double perovskite Gd2NiRuO6 / r2SCAN+U / density 8.18 g/cm³ / energy relative to competing phases 10 meV atom⁻¹
cubic EuPdSi (P213) / r²SCAN / V/N 22.1 A^3/atom
orthorhombic ThCr2B6 (Immm) / r²SCAN / V/N 9.4 A^3/atom; vs experiment: volume 9.67 Å³/atom (diffraction)
K2PtC2 (P-3m1) / PBE / formation energy per atom -0.10 eV per atom
Tl4VBr6 (Im-3m) / r2SCAN+U+rVV10 / formation energy per atom -0.95 eV per atom
hexagonal CaPt2B (P6222) / PBE / density 11.06 g/cm³ / energy relative to competing phases -5 meV atom⁻¹ / cohesive energy per atom 5.60 eV per atom / DOS(EF) 0.45 per eV per atom
tetragonal ThMnBiN (P4/nmm) / r2SCAN+rVV10 / formation energy per atom -1.14 eV per atom
hexagonal KMgP (P-6m2) / r²SCAN / V/N 28.1 A^3/atom
Cs3CdH5 (I4/mcm) / HSE06 / computed direct band gap 3.63 eV
CuNBr (P-3m1) / r2SCAN+D3 / computed band gap of the free-standing monolayer 1.92 eV
monoclinic NaTa2Se6 (C2/m) / r²SCAN / formation energy per atom -0.81 eV per atom
Ba2BC2N2(CN) (R3m) / r²SCAN / formation energy per atom -0.47 eV per atom
tetragonal AcAlF6 (P4/nmm) / HSE06 / computed Eg 7.52 eV
LiAlTe2 (I-42d) / r2SCAN+rVV10 / formation energy per atom -0.83 eV per atom
LiFePt2 (P4/mmm) / PBE / formation energy per atom -0.41 eV per atom
monoclinic Na2ThSnS4 (P2/m) / r²SCAN / computed Eg 1.53 eV
RhPtAl2 (P4/mmm) / r²SCAN / density 10.57 g/cm³ / cohesive energy per atom 5.64 eV per atom / DOS(EF) 0.388 per eV per atom
rhombohedral Rb3MoBr6 (R-3c) / r2SCAN+rVV10 / formation energy per atom -1.53 eV per atom
hexagonal LiNbN2 (P63/mmc) / HSE06 / computed Eg 1.44 eV
monoclinic NbVP2S6 (C2) / r²SCAN / density 3.20 g/cm³ / energy relative to competing phases 118 meV atom⁻¹ / cohesive energy per atom 4.25 eV per atom
NiAuTe2 (P-3m1), no spin / r²SCAN / density 9.86 g/cm³ / cohesive energy per atom 3.17 eV per atom / DOS(EF) 0.62 per eV per atom
cubic perovskite SrMnO3 / spin-polarised G0W0 from HSE06 / E(lowest unoccupied d) − E_CBM (G₀W₀/HSE06) 0.00 eV
Heusler Co2TiSn / r²SCAN / V/N 13.9 A^3/atom; vs experiment: volume 13.96 Å³/atom (diffraction)
tetragonal Th2SbON (I-4m2) / r2SCAN+D4 / density 9.74 g/cm³ / energy relative to competing phases -72 meV atom⁻¹; vs experiment: Th2SbON ((Na0.25Bi0.75)2O2Cl type, I4/mmm): density 9.76 g/cm³ (oxygen saturated, X-ray density)